Calculated properties

1. Si4C (space group R3m): DFT (PBEsol) energy of formation 0.25 eV/atom
2. Co<sub>2</sub>Ir<sub>7</sub>Ag<sub>2</sub>Cu (space group Pm): DFT (r2SCAN) (remark: doubtful: it includes the strain energy of another functional's geometry) energy of formation 0.18 eV/atom
3. In2SeS (space group R3m), sheet, 1 layer: r2SCAN+D3(BJ) (remark: doubtful: it includes the strain energy of another functional's geometry) energy of formation -0.66 eV/atom
4. K<sub>6</sub>Au<sub>2</sub>Si<sub>3</sub>Ge<sub>5</sub> (space group Pm): optB88-vdW (remark: doubtful: it includes the strain energy of another functional's geometry) energy of formation -0.25 eV/atom
5. ordered Al0.5In0.5GaO3 (space group R3, No. 146): DFT (PBE) energy of formation -2.02 eV/atom
6. GaAl<sub>7</sub>As<sub>4</sub>Sb<sub>4</sub> (space group Cm): DFT (PBEsol) energy of formation -0.23 eV/atom
7. ZnHfO3 (space group R3c): DFT (PBE) energy of formation -2.68 eV/atom
8. Sr4HfZrTi2O12 (space group I4/mmm): MACE-MPA-0 (machine-learned potential) energy of formation -3.35 eV/atom
9. InSe (space group R3m): DFT (LDA) (remark: doubtful: it includes the strain energy of another functional's geometry) energy of formation -0.47 eV/atom; vs experiment: formation enthalpy -118 kJ/mol (at 298 K)
10. pyrochlore Y2Hf2O7 (space group Fd-3m): SevenNet-l3i5 (machine-learned potential) energy of formation -3.56 eV/atom
11. CuZnO<sub>2</sub> (space group P3m1): AM05 (remark: doubtful: it includes the strain energy of another functional's geometry) energy of formation -0.82 eV/atom
12. alpha-NaS (space group P-62m): DFT (r2SCAN) energy of formation -1.02 eV/atom; vs experiment: formation enthalpy -94.9 kcal/mol for Na2S2 (298 K)
13. MoGeSi (space group I4mm): optB88-vdW (remark: doubtful: it includes the strain energy of another functional's geometry) energy of formation -0.05 eV/atom
14. CsRb3Na2O6 (space group Pmm2): WC (remark: doubtful: it includes the strain energy of another functional's geometry) energy of formation -1.00 eV/atom
15. HfZrO4 (space group P21): DFT (r2SCAN) (remark: doubtful: it includes the strain energy of another functional's geometry) energy of formation -3.86 eV/atom
16. Bi<sub>2</sub>Sb<sub>2</sub>Se<sub>3</sub>Te<sub>3</sub> (space group Pm), 2D sheet, 1L: PBEsol+D3 energy of formation -0.15 eV/atom